{"formula": "FrLiHgSe2", "sg": "I-4m2, no. 119", "xc": "DFT (PBEsol)", "remark": "doubtful", "average ε_∞": 6.997, "orientationally averaged refractive index in the long-wavelength limit": 2.645}
{"formula": "Cu2SiS3", "sg": "Cmc21, no. 36", "case": "biaxially strained by +2.25% in the (010) plane, cell otherwise fixed", "xc": "DFT (PBEsol)", "remark": "doubtful", "average ε_∞": 9.293, "orientationally averaged refractive index in the long-wavelength limit": 3.048}
{"formula": "germanium(IV) oxide (GeO2)", "sg": "Pbca, no. 61", "case": "constrained to the TiO2 lattice", "xc": "DFT (PBEsol)", "remark": "doubtful", "average ε_∞": 4.898, "orientationally averaged refractive index in the long-wavelength limit": 2.213, "expt.": "unstrained GeO2 (P42/mnm): electronic permittivity 4.4 (along c); unstrained GeO2 (amorphous): refractive index 1.61 (at 587.1 nm)"}
{"formula": "K2SrSnTe4", "sg": "I-42m, no. 121", "case": "uniaxial [100] strain of -0.75%", "xc": "r2SCAN meta-GGA", "remark": "doubtful", "average ε_∞": 5.967, "orientationally averaged refractive index in the long-wavelength limit": 2.443}
{"formula": "Sr2PbS4", "sg": "P21/m, no. 11", "case": "constrained to the Sr2GeS4 lattice", "xc": "DFT (PBEsol)", "remark": "doubtful", "average ε_∞": 7.306, "orientationally averaged refractive index in the long-wavelength limit": 2.703}
{"formula": "Ba3Mg3SbAs2H3", "sg": "R3, no. 146", "xc": "r2SCAN meta-GGA", "average ε_∞": 7.384, "orientationally averaged refractive index in the long-wavelength limit": 2.717, "optical birefringence (extraordinary minus ordinary)": -0.116}
{"formula": "chalcopyrite BeSiAs2", "xc": "r2SCAN+D3(BJ)", "average ε_∞": 9.632, "orientationally averaged refractive index in the long-wavelength limit": 3.103}
{"formula": "BaSr2H3O3Br3", "sg": "R3, no. 146", "xc": "r2SCAN+D4", "average ε_∞": 3.013, "orientationally averaged refractive index in the long-wavelength limit": 1.736, "optical birefringence (extraordinary minus ordinary)": -0.040}